Ti3SiC2 MAX phase; DFT-LDA; ΔH_f -0.93 eV/atom
sodium chloride NaCl, on the r2SCAN structure; G0W0@PBE; theoretical min. direct gap 8.19 eV; vs observed: band gap 8.97 eV
monoclinic Zn2P2S6 (C2/m, #12); r2SCAN meta-GGA; volume 20.8 Å³ per atom
K2CrO4 (Pnma); MS2; a 7.647 Å; length of lattice vector b 5.881 Å; c 10.387 Å; vs observed: a = 5.92 Å (oP28, on the paper's own axes)
cubic Laves phase PrPt2; vdW-DF2; a 8.086 Å; vs observed: a = 7.709 Å
cotunnite (PbCl2) (Pnma, #62); B3LYP; a 7.973 Å; length of lattice vector b 4.596 Å; c 9.936 Å; vs observed: a = 7.605 Å (compiled crystal data, on the paper's own axes)
chalcopyrite ZnSiP2 (I-42d, #122); rev-vdW-DF2; volume 19.1 Å³ per atom
D024 HfPd3 (P63/mmc); rev-vdW-DF2; ΔH_f -0.90 eV/atom; vs observed: formation enthalpy -354 kJ/mol, or -0.9172 eV/atom (powder, direct synthesis calorimetry)
MnSO4 (Cmcm); rev-vdW-DF2; volume 12.1 Å³ per atom; vs observed: volume 12.09 Å³/atom (diffraction)
orthorhombic Ruddlesden–Popper La4Ni3O10 (Cmce, #64); GGA-PBEsol; volume 11.7 Å³ per atom; vs observed: volume 12.16 Å³/atom (diffraction)
chalcopyrite CdSnP2 (I-42d); r2SCAN+rVV10, corrected for spin-orbit coupling; ΔH_f -0.16 eV/atom; vs observed: formation enthalpy -89.8 kJ/mol, or -0.233 eV/atom
D03 Fe3Ga (Fm-3m, #225); GGA-PBEsol; aggregate shear modulus 75.1 GPa; E (polycrystalline average) 201 GPa; Poisson's ratio (polycrystalline average) 0.337; elastic stiffness coefficient c11 238 GPa; elastic stiffness coefficient c12 190 GPa; elastic stiffness coefficient c13 190 GPa
GdB6 (Pm-3m); PBE0; aggregate shear modulus 102 GPa; E (polycrystalline average) 258 GPa; Poisson's ratio (polycrystalline average) 0.265; elastic stiffness coefficient c11 491 GPa; elastic stiffness coefficient c12 29.0 GPa; elastic stiffness coefficient c13 29.0 GPa; vs observed: Young's modulus 209 GPa (polycrystal, 96.7% dense), C11 467 GPa (single crystal, 200 K, ultrasonic), C12 51 GPa (single crystal, 200 K, ultrasonic)
NaClO3 (P213); MS2; ΔH_f -0.63 eV/atom; vs observed: formation enthalpy -365.77 kJ/mol, or -0.75819 eV/atom (298 K)
YVO4 (I41/amd); vdW-DF2; a 7.255 Å; c 6.441 Å; vs observed: a = 7.105, c = 6.29 Å (wakefieldite)
sursassite Mn2Al3Si3O11(OH)3; r2SCANh; elastic stiffness coefficient c33 289 GPa; elastic stiffness coefficient c44 68.5 GPa; elastic stiffness coefficient c66 95.1 GPa
rocksalt KI; r2SCAN0 (remark: of the electrons alone, at long wavelengths); optical index n 1.63; n_max − n_min 0.000; vs observed: refractive index 1.6313 (cubic, at 1770 nm)
1T-CrTe2 (P-3m1); r2SCAN+D3 (remark: D3 may have made this false); spin contribution to the Cr magnetic moment 2.95 μ_B
tetragonal europium selenide EuSe2 (I4/mcm, #140); B3LYP; theoretical min. direct gap 1.88 eV
rocksalt ZrN (Fm-3m, #225); r2SCAN0; ΔH_f -1.95 eV/atom; vs observed: formation enthalpy -364.91 kJ/mol, or -1.891 eV/atom (298 K)
Sn2P2S6 (Pc); GGA-PBEsol; volume 22.2 Å³ per atom; vs observed: volume 22.86 Å³/atom (diffraction)
orthorhombic cesium lutetium selenide CsLu7Se11 (Cmce, #64); revPBE+D3; a 15.706 Å; length of lattice vector b 13.737 Å; c 19.337 Å; vs observed: a = 15.849, b = 13.858, c = 19.509 Å (293 K, diffraction, on the paper's own axes)
K3YF6 (P21/c); B3LYP; volume 19.3 Å³ per atom
SrMn2As2 (P-3m1); HSEsol (remark: in its own antiferromagnetic order); net magnetization 0.00 μB per atom
L12 LaPd3; PBE0; a 4.203 Å; vs observed: a = 4.228 Å (diffraction)
hexagonal Co-Al compound Co2Al5 (P63/mmc, #194); r2SCAN+D4; a 7.587 Å; c 7.495 Å; vs observed: a = 7.672, c = 7.605 Å
triclinic thallium tantalum sulfide Tl4Ta2S11 (P-1, #2), on the r2SCAN+rVV10 structure; G0W0@PBE; theoretical E_gap 2.28 eV
Ga4SnSe7 (Pc); LAK; ΔH_f -0.68 eV/atom
cubic potassium boride KB6 (Pm-3m, #221); r2SCAN meta-GGA; ΔH_f -0.08 eV/atom
Pb3Bi2S6 (Cmcm); r2SCANh (remark: it relaxed far from the starting structure); ΔH_f -0.54 eV/atom
Ag; r2SCAN meta-GGA; aggregate shear modulus 29.3 GPa; E (polycrystalline average) 80.3 GPa; Poisson's ratio (polycrystalline average) 0.370; elastic stiffness coefficient c11 124 GPa; elastic stiffness coefficient c12 92.7 GPa; elastic stiffness coefficient c13 92.7 GPa; vs observed: shear modulus 27 GPa (isotropic), Young's modulus 75 GPa (annealed), Poisson's ratio 0.37 (fcc, annealed), C11 124 GPa (single crystal, 300 K), C12 93.4 GPa (single crystal, 293 K)
hexagonal Cs2W3O9(TeO3) (P63, #173); r2SCAN+rVV10; binding energy per atom relative to free atoms 5.75 eV/atom